compound & space group & case & functional & remark & result & observed \\
\hline
monoclinic MnCoO$_{4}$ & C2/m & nanosheet, 2L & rVV10 & doubtful & cleavage energy 0.5 J/m2 & - \\
tetragonal Rb$_{4}$OBr$_{2}$ & I4/mmm & - & HSE06 & - & volume 37 Å³/atom & volume = 36.52 Å³/atom (diffraction) \\